KAuS [Pnma] was studied in PBEsol, where its atomic volume equals 30.6 A^3/atom. Experimentally, KAuS (Cmcm) has a volume of 26.89 Å³/atom (diffraction). SrCa3Rh6Mg2 [R3m] was studied in r2SCAN (remark: doubtful: the average over energy may be far from the value at the Fermi level itself, and can even change the other way), where its electronic density of states near the Fermi level (within about 0.4 eV) equals 0.824 states/eV per atom. V₅Cu [Cmmm] was studied in PBEsol, where its lowest Γ-point phonon frequency excluding acoustic modes (imaginary reported as negative) equals 141.4 cm^-1. Within PBEsol, Zn₃Ag₃Al₂ [P6̄2m] (remark: without LO-TO splitting) is found to have a highest Γ-point phonon frequency of 271 cm^-1. MgHgZn₂Te₄ [I4̄2m] was studied in HSE06, where its electron band mass equals 0.12 m₀. Within HSE06, Fe₂Al₃Ga [C2] is found to have an atomic volume of 12.4 A^3/atom. Within HSE06+D3, YHBrI [P6₃mc] (uniaxial strain ε = +2% along [0001]) is found to have a calculated minimum direct band gap of 4.288 eV, a total energy per atom referenced to zero strain of 0.346 meV per atom and a σ_uniaxial (tensile > 0) of 0.283 GPa. In₃Al₃P₅Sb [P3m1] was studied in PBEsol, where its electronic density of states near the Fermi level (within about 0.4 eV) equals 0.098 states/eV per atom, its Voigt–Reuss–Hill shear modulus equals 30.26 GPa, its Hill Young's modulus EH equals 78.90 GPa, its elastic stiffness coefficient c11 equals 109.0 GPa, its elastic stiffness coefficient c12 equals 45.81 GPa and its elastic stiffness coefficient c13 equals 40.55 GPa. Mg4Au4GaSn3 [P-43m] (on the lattice of Mg4Au4Al3Ga) was studied in r2SCAN, where its calculated electronic band gap equals 0.00 eV. InGa3P4 [Pm] was studied in GFN1-xTB (tight binding), where its atomic volume equals 23.2 A^3/atom. Within PET-OMAD-S (machine-learned potential), Hf₂RuAl₃ [R3̄m] is found to have a lowest Γ-point phonon frequency excluding acoustic modes (imaginary reported as negative) of 57.70 cm^-1. Y₂ZrAs₃ [I4/mmm] was studied in r2SCAN, where its electronic density of states near the Fermi level (within about 0.2 eV) equals 0.280 states/eV per atom. Within PBEsol, In₄GaP₃As₂ [Imm2] is found to have a bulk modulus B of 64 GPa. Within PET-OMAD-S (machine-learned potential), Hf₃TiCN₃ [Pmmm] is found to have a ΔHf of -1.72 eV per atom. Within MACE-MPA-0 (machine-learned potential), CuPSe [Pmn2₁] is found to have an atomic volume of 18.0 A^3/atom. Cd2HgS2Se [Cm] was studied in HSE06, where its lattice constant a equals 4.233 Å, its cell length b equals 5.976 Å, its unit cell dimension c equals 7.328 Å, its mass density equals 5.879 g/cm3, its nearest-neighbor distance averaged over all atoms equals 2.568 Å and its avg. distance from Se to its 4 NNs equals 2.654 Å. AuSn₂In [I4̄m2] was studied in r2SCAN (remark: without LO-TO splitting), where its highest Γ-point phonon frequency equals 119 cm^-1. VCrRu₂ [P4/mmm] was studied in RPA@PBEsol (remark: doubtful: it includes the strain energy of another functional's geometry), where its ΔH_mix relative to VRu (Pm3̄m) and CrRu (Pm3̄m) equals -38.75 meV per atom. Within PBEsol, La₃O₄Br [P4/mmm] (remark: without LO-TO splitting) is found to have a highest Γ-point phonon frequency of 517 cm^-1. Ir₂PdGa₃ [P4/mmm] was studied in HSE06, where its electronic density of states near the Fermi level (within about 0.2 eV) equals 0.200 states/eV per atom, its Voigt–Reuss–Hill shear modulus equals 71.40 GPa, its Hill Young's modulus EH equals 192.0 GPa, its elastic stiffness coefficient c11 equals 370.5 GPa, its elastic stiffness coefficient c12 equals 99.24 GPa and its elastic stiffness coefficient c13 equals 170.0 GPa. Within PBEsol, RbAlSe2 [R-3m] is found to have a lowest Γ-point phonon frequency excluding acoustic modes (imaginary reported as negative) of 71.38 cm^-1, a direction-averaged optical dielectric constant of 6.201, a Tr(κL)/3 at room temperature of 2.603 W/m-K, a basal-plane (⊥ c) lattice thermal conductivity at room temperature of 2.917 W/m-K, a lattice contribution to the c-axis thermal conductivity at room temperature of 1.974 W/m-K and a κl,avg (300 K, no isotope scattering) of 2.629 W/m-K. Ga₄TeSeS₂ [Cm] (+1% (100) biaxial strain) was studied in r2SCAN+D3(BJ), where its total energy per atom referenced to zero strain equals 1.801 meV per atom and its half-trace of the in-plane stress tensor (compression negative) equals 1.138 GPa. BaLa₂Hg₃ [P4/mmm] was studied in PET-OMAD-S (machine-learned potential), where its bulk modulus B equals 44 GPa. Within PET-OMat-S (machine-learned potential), VCo2Zn [P4/mmm] (+3% shear strain between [110] and [001]) (remark: without LO-TO splitting) is found to have a highest Γ-point phonon frequency of 273 cm^-1.